{"formula": "TlCa6Cl13", "sg": "No. 148", "xc": "r²SCAN", "calculated Eg [eV]": 5.06}
{"formula": "monoclinic aluminum niobate", "xc": "r²SCAN+rVV10", "calculated Eg [eV]": 4.03}
{"formula": "LaPaN2Se", "sg": "No. 8", "xc": "HSE", "calculated Eg [eV]": 2.52}
{"formula": "CsHg(CO3)F", "sg": "No. 174", "xc": "r²SCAN", "calculated Eg [eV]": 2.37}
{"formula": "RbNaSiO3", "sg": "No. 4", "xc": "HSE", "calculated Eg [eV]": 5.69}
{"formula": "olivine-type Cd2GeO4", "sg": "Pnma", "measured": "band gap 3.15 eV (indirect)", "xc": "r²SCAN", "calculated Eg [eV]": 1.75}
{"formula": "Tl2PO3", "sg": "No. 61", "xc": "HSE", "calculated Eg [eV]": 3.36}
{"formula": "Sc3CuC", "sg": "No. 167", "xc": "r²SCAN+rVV10", "calculated Eg [eV]": 0.00}
{"formula": "Nb3As2Se5", "sg": "No. 107", "xc": "HSE", "calculated Eg [eV]": 1.31}
{"formula": "bismuth phosphate", "sg": "No. 11", "measured": "optical gap 4.2 eV (from a Tauc plot for an indirect gap, at an unstated temperature, by diffuse reflectance, on a powder)", "xc": "G0W0 with spin-orbit coupling", "calculated Eg [eV]": 5.49}
{"formula": "SrIrN", "sg": "P4/mmm", "xc": "r²SCAN+D3", "calculated Eg [eV]": 0.00}
{"formula": "Li4CdP2", "sg": "No. 25", "xc": "HSE", "calculated Eg [eV]": 1.88}
{"formula": "LiNbO3-type magnesium metastannate", "measured": "MgSnO3 (phase not stated): optical gap 3.38 eV (film, direct allowed, spray-deposited from 1:1 Mg:Sn solution, annealed at 500 C, Tauc plot)", "xc": "HSE", "calculated Eg [eV]": 4.14}
{"formula": "TlYTe2", "sg": "R-3m", "xc": "HSE", "calculated Eg [eV]": 1.01}
{"formula": "beta-copper(I) azide", "measured": "CuN3 (I41/a): band gap 4.17 eV", "xc": "HSE", "calculated Eg [eV]": 2.12}
{"formula": "Hf2MoTc", "sg": "Fm-3m", "xc": "r²SCAN", "calculated Eg [eV]": 0.00}
{"formula": "CsBiCl2F2", "sg": "No. 63", "xc": "HSE", "calculated Eg [eV]": 5.18}
{"formula": "Ni3Pt3SnTe2", "sg": "I4mm", "xc": "r²SCAN", "calculated Eg [eV]": 0.00}
{"formula": "K2TaO2(PO4)", "sg": "No. 62", "xc": "HSE", "calculated Eg [eV]": 5.02}
{"formula": "dibromine monoxide", "sg": "No. 141", "xc": "HSE", "calculated Eg [eV]": 1.62}
{"formula": "DyHS", "sg": "P-6m2", "xc": "HSE", "remark": "4f levels left out", "calculated Eg [eV]": 2.41}
{"formula": "GeSO4", "sg": "Pnma", "xc": "HSE", "calculated Eg [eV]": 6.03}
{"formula": "K2HgO2", "sg": "I4/mmm", "xc": "HSE", "calculated Eg [eV]": 3.37}
{"formula": "Cs2Se", "sg": "Fdd2", "xc": "HSE", "calculated Eg [eV]": 2.81}
{"formula": "Hg2SnS4", "sg": "I-4", "xc": "HSE", "calculated Eg [eV]": 1.67}
{"formula": "ZrSiSb", "sg": "No. 129", "xc": "r²SCAN+rVV10", "calculated Eg [eV]": 0.00}
{"formula": "ScIrC", "sg": "No. 198", "xc": "r²SCAN", "calculated Eg [eV]": 0.00}
{"formula": "Sc6CoTe2", "sg": "No. 189", "xc": "r²SCAN+rVV10", "calculated Eg [eV]": 0.00}
{"formula": "Rb2LiGaF6", "sg": "No. 123", "xc": "r²SCAN", "calculated Eg [eV]": 6.03}
{"formula": "CaMgCd4", "sg": "P6/mmm", "xc": "r²SCAN", "calculated Eg [eV]": 0.00}
{"formula": "HgTe2O5", "sg": "No. 60", "xc": "HSE", "calculated Eg [eV]": 3.13}
{"formula": "zinc germanium nitride", "sg": "No. 115", "measured": "ZnGeN2 (beta-NaFeO2-type orthorhombic, Pna21): band gap 3.4 eV (powder, UV-vis diffuse reflectance)", "xc": "HSE", "calculated Eg [eV]": 2.51}